DFT results

* Sr7Mg16HgP16 (Cm, #8): r²SCANh mean atomic volume 23.1 A^3/atom
* KCuPdSe5 (P2_1/m, #11): r²SCAN+rVV10 mean atomic volume 24.1 A^3/atom
* Zn2TeO5 (C2/c, #15): r2SCAN mean atomic volume 11.2 A^3/atom
* Ti4AlSi7 (Pmm2, #25): r2SCAN mean atomic volume 14.3 A^3/atom
* SrMoN2 (P6_3/mmc, #194): r2SCAN mean atomic volume 12.3 A^3/atom
* CrV(P2O7)2 (P1, #1): r²SCAN+U+rVV10 mean atomic volume 12.4 A^3/atom
* CuAuIn2Te2Se2 (C2, #5): r²SCAN+rVV10 mean atomic volume 28.4 A^3/atom
* Dy3GaO6 (Cmc2_1, #36): r²SCAN+rVV10 mean atomic volume 13.1 A^3/atom [measured: volume 13.43 Å³/atom (diffraction)]
* Ba2HoNbO6 (Fm-3m): r2SCAN mean atomic volume 15.0 A^3/atom
* BeZnGe2As4 (I-4, #82): r2SCAN mean atomic volume 21.1 A^3/atom
* Ce3Bi2S (Immm, #71): r2SCAN mean atomic volume 32.1 A^3/atom
* Mg4Al6O12Se (I-43m, #217): r2SCAN mean atomic volume 13.8 A^3/atom